r²SCAN+rVV10 gives tetragonal CsLiCoF$_4$ (P4/mmm, #123) a volume of 16 Å³/atom.
optB88-vdW predicts that cubic SrTiO$_3$ (Pm$\bar{3}$m, #221) has a volume of 12 Å³/atom. As measured, it has a volume of 11.91 Å³/atom (diffraction).
DFT (PBEsol) predicts that hcp Os has a volume of 14 Å³/atom. When it is measured, the volume is 13.98 Å³/atom (diffraction).
GFN1-xTB (tight binding) gives monoclinic InGa$_4$ScN$_6$ (Cm, #8) a volume of 13 Å³/atom.
MACE-MPA-0 (machine-learned potential) predicts that KAlTe2 (I4/mcm) (+2% biaxial strain in the (001) plane) has a volume of 35 Å³/atom.
DFT (LDA) gives trigonal Hg$_2$Zn$_2$S$_3$Se (P3m1, #156) (-1.2% isotropic strain within the (11$\bar{2}$0) plane) a volume of 22 Å³/atom.
PET-OMat-S (machine-learned potential) gives monoclinic V$_2$GeSi$_3$ (C2, #5) a volume of 13 Å³/atom.
DFT (PBE) predicts that trigonal Cd$_2$HgS$_3$ (P3m1, #156) has a volume of 26 Å³/atom.
DFT (PBE) gives β-Sn$_3$N$_4$ a volume of 17 Å³/atom.
DFT (r2SCAN) gives monoclinic Cd$_2$TeSe (Cm, #8) (uniaxial strain ε = +3% along [010]) a volume of 32 Å³/atom.
DFT (PBEsol) predicts that orthorhombic TiNbGa$_2$ (Pmmm, #47) (-1.5% isotropic strain within the (001) plane) has a volume of 15 Å³/atom.
PET-MAD-S 1.6 (machine-learned potential) gives orthorhombic Mg$_2$PtO$_4$ (Imma, #74) a volume of 11 Å³/atom.
TPSS gives cubic Au (Fm$\bar{3}$m, #225) a volume of 17 Å³/atom. As measured, it has a volume of 16.88 Å³/atom (293 K, diffraction).
rev-vdW-DF2 predicts that trigonal Ga$_4$Se$_3$S (P3m1, #156) has a volume of 24 Å³/atom.
DFT (PBEsol) predicts that tetragonal Co$_2$Ni$_3$Si$_{10}$ (I4/mmm, #139) (-1.5% isotropic strain within the (001) plane) has a volume of 13 Å³/atom.
rigid-ion Morse (force field) predicts that MgZnO2 (Pmn21) (+1.6% biaxial strain in the (001) plane) has a volume of 12 Å³/atom.
DFT (PBE) gives SnGeSb4Se8 (Cm) (+1% uniaxial strain along [100]) a volume of 29 Å³/atom.
rigid-ion Morse (force field) gives BaSrTi2O6 (P4/mmm) (+0.5% uniaxial strain along [001]) a volume of 12 Å³/atom.
DFT (LDA) gives orthorhombic GeSi$_4$C$_4$Sn (Imm2, #44) (-1% isotropic strain within the (001) plane) a volume of 13 Å³/atom.
DFT (PBEsol) gives alpha-CsSnI$_3$ (Pm$\bar{3}$m, #221) a volume of 47 Å³/atom. In the lab, CsSnI3 (Pnma) shows a volume of 43.59 Å³/atom (300 K, diffraction).
DFT (PBE) gives B2 ScAg a volume of 20 Å³/atom. As measured, it has a volume of 19.86 Å³/atom (diffraction).
DFT (PBEsol) predicts that cubic CsRbMnF$_6$ (F$\bar{4}$3m, #216) has a volume of 18 Å³/atom.
DFT (PBE) predicts that tetragonal MoNbRu$_2$ (I4/mmm, #139) has a volume of 15 Å³/atom.
DFT (LDA) gives orthorhombic KLaTi$_2$O$_6$ (Amm2, #38) (pressurized to 2 GPa) (remark: doubtful) a volume of 11 Å³/atom.